First-principles data

Crystal, Symmetry, Case, Theory, Remark, Result, lab value
CsCl-type cesium auride, No. 221, -2% uniaxial strain along [110], PET-OMAD-S (machine-learned potential), -, mean atomic volume 35.6 Å³/atom, unstrained CsAu (Pm-3m): volume 38.71 Å³/atom (diffraction)
AgIn₂ intermetallic, No. 139, started as Fmmm, rev-vdW-DF2, -, mean atomic volume 23.2 Å³/atom, AgIn2 (I4/mcm): volume 22.17 Å³/atom (diffraction)
scandium oxide, No. 167, -, GGA-PBE, doubtful: it includes the strain energy of another functional's geometry, formation energy from the elements -3.51 eV atom⁻¹, Sc2O3 (Ia-3): formation enthalpy -1906.7 kJ/mol (298 K)
titanium telluride Ti₅Te₄, No. 87, at 2 GPa, PET-OMat-S (machine-learned potential), -, mean atomic volume 21.2 Å³/atom, Ti5Te4 (I4/m) at ambient pressure: volume 21.65 Å³/atom (diffraction)
NiCo₃ intermetallic, No. 221, -, r²SCAN, -, net magnetization 1.56 μB per atom, -
Si₅Ge₄Sn, No. 160, "+1.6% biaxial strain in the (0001) plane, other dimensions held", GFN1-xTB (tight binding), -, ΔE vs. the undeformed cell 5.845 meV per atom; average in-plane stress (tensile positive) 2.374 GPa, -
SrZrO3, Pnma, "-3% uniaxial strain along [010], other dimensions held", GGA-PBEsol, -, CBM effective mass 0.67 m_0, -
NbSSe, -, "nanosheet, +1.5% uniaxial strain in its plane, at right angles to a shortest lattice vector, other dimensions held", PET-MAD-S 1.6 (machine-learned potential), -, "ΔE vs. the undeformed cell 1.589 meV per atom; in-plane uniaxial stress (+ tensile, − compressive) 1.006 N/m", -
PbGe₃Se₄, No. 8, +2% biaxial strain in the (010) plane, HSE, -, calculated bandgap 0.35 eV, -
strontium calcium zirconium oxide SrCaZr₂O₆, No. 123, -, r²SCAN, -, CBM effective mass 0.52 m_0, -
AgCuAl intermetallic, No. 44, -, PBEsol+D3(BJ)+SOC, "doubtful: the k-mesh, or the interpolation on it, may be too coarse", DOS near E_F (about ±0.2 eV) 0.221 states/eV per atom; mean Fermi speed 10.92 10⁵ m/s, -
PdSeS, No. 14, -0.8% biaxial strain in the (010) plane, GGA-PBEsol, -, longest Pd–neighbour distance in the first coordination sphere 2.422 Å; out-of-plane strain ε_⊥ for the (010) orientation 1.579 %, -